Calculated properties

K3Cu3As2 (#166); DFT-PBE; density 3.74 g/cm³; energy above competing phases -22 meV/atom; cohesive energy 2.70 eV/atom
magnesium sulfide (#221); DFT (r2SCAN); density 2.21 g/cm³; energy above competing phases 864 meV/atom; cohesive energy 3.15 eV/atom; states at Fermi level 0.54 per eV per atom; vs experimental value: MgS (Fm-3m): density = 2.68 g/cm³ (pycnometry), cohesive energy = 185 kcal/mol, or 4.01 eV per atom (298 K)
Li3CaMnN3 (R-3), double counting: following, kelvin: 600; PBEsol+DMFT at 600 K, paramagnetic; paramagnet's gap by DMFT 0.6 eV; paramagnet's largest lasting local moment along one axis by DMFT 1.9 μB; largest instantaneous local moment along one axis by DMFT 2.44 μB; vs experimental value: Li3CaMnN3 (R-3): band gap = 1.19 eV (powder, diffuse reflectance)
AgSbI4 (#10); hybrid DFT (HSE06); computed band gap 1.90 eV
CsNiO2 (#64); DFT (r2SCAN); net moment 0.00 μB/atom
MnFe2Se4 (#82); DFT (r2SCAN); energy of formation -0.50 eV/atom
iron(III) niobate (#119); r2SCAN+rVV10; net moment 0.00 μB/atom
ilmenite-type MgGeO3 (R-3); hybrid DFT (HSE06); computed least direct gap 6.15 eV; density 4.98 g/cm³; energy above competing phases 14 meV/atom; vs experimental value: density = 4.97 g/cm³ (ilmenite); MgGeO3 (Pbca): optical gap = 5.68 eV (polycrystal, 295 K, diffuse reflectance)
γ-titanium monohydride (#131); DFT-PBE; shear modulus 32 GPa; Young's modulus 88 GPa
Ag2FeGeSe4 (#31); DFT (r2SCAN); density 5.53 g/cm³; energy above competing phases 16 meV/atom; cohesive energy 3.32 eV/atom
CaLaCrO4 (#39); DFT (r2SCAN); net moment 0.00 μB/atom
AgAuF6 (#206), start: HSE06; G₀W₀@HSE06; least direct gap by G0W0 from HSE06 2.13 eV; excess of the least direct gap over the band gap by G0W0 from HSE06 0.10 eV
V3Te4 (C2/m); DFT-PBE; net moment 0.00 μB/atom
iron(II,III) oxide (#141); r2SCAN+U, harmonic; lowest optical phonon at Γ (negative if imaginary) by r2SCAN+U 126 cm⁻¹; highest phonon at Γ without the LO shift by r2SCAN+U 647 cm⁻¹; lowest phonon among the waves that double the cell (negative if imaginary) by r2SCAN+U 70 cm⁻¹; most imaginary phonon (negative, or 0 if there is none) by r2SCAN+U 0 cm⁻¹; top of the phonon spectrum by r2SCAN+U 649 cm⁻¹; mean phonon frequency by r2SCAN+U 342 cm⁻¹; vs experimental value: Fe3O4 (inverse spinel, Fd-3m): highest zone-centre phonon = 668 cm⁻¹ (A1g Raman mode, Raman spectroscopy)
spinel Sn2GeN4; DFT (r2SCAN); computed band gap 1.16 eV
Ni4Mn5F18 (#136); r2SCAN+U; largest atomic moment 4.24 μB; magnetisation 0.00 T; lead of parallel spins over the best other order -24 meV per magnetic atom
Y3Ru3Si2 (#63); the learned potential PET-MAD, at its own relaxed structure and not DFT's; volume by a learned potential 19.14 Å³ per atom; formation energy by a learned potential -0.659 eV per atom; energy above rivals by a learned potential 92 meV per atom
KBa2Zn2N3 (#139); DFT (r2SCAN); net moment 0.00 μB/atom
FeNi (Pm-3m); DFT (r2SCAN); density 8.29 g/cm³; energy above competing phases 141 meV/atom; cohesive energy 4.62 eV/atom; states at Fermi level 1.24 per eV per atom; vs experimental value: FeNi (tetrataenite, P4/mmm): density = 8.275 g/cm³ (calculated from cell)
tetragonal CsPb2Br5 (#140), gap: HSE06, wavelength: 589, thickness: 500; r2SCAN+rVV10 with independent particles and HSE06's gap; electronic permittivity by independent particles 4.65
NaZr2S4 (#166); r2SCAN+rVV10; energy of formation -1.78 eV/atom
K4BeMnS4 (#131); DFT (r2SCAN); largest atomic moment 4.01 μB; magnetisation 0.00 T; lead of parallel spins over the best other order -240 meV per magnetic atom
Cs3PdSn3Bi (#11); DFT-PBE; volume 44.5 Å³/atom
Ca3Y4Te5Cl8 (#12); DFT (r2SCAN); energy of formation -2.24 eV/atom
Gd2NiPt (#225); DFT (r2SCAN); density 11.37 g/cm³; energy above competing phases 85 meV/atom; cohesive energy 5.31 eV/atom; states at Fermi level 0.63 per eV per atom
HfTeSe (#156); hybrid DFT (HSE06); computed band gap 0.29 eV
Ra2CrTaO6 (#225); hybrid DFT (HSE06); energy of formation -2.81 eV/atom
Rb2HgNiCl6 (#164); r2SCAN+rVV10; energy of formation -1.51 eV/atom
Sm4Mg14Ni3Cd3 (#6); DFT (r2SCAN) (remark: 4f levels left out); computed band gap 0.00 eV
Na4Zr5S11 (#10); DFT-PBEsol; volume 21.9 Å³/atom
Cu2HgSnTe4 (I-4); DFT (r2SCAN); energy of formation -0.19 eV/atom
Sr4N2Te (R-3m); r2SCAN+rVV10; density 4.29 g/cm³; energy above competing phases 189 meV/atom; cohesive energy 3.79 eV/atom; states at Fermi level 0.27 per eV per atom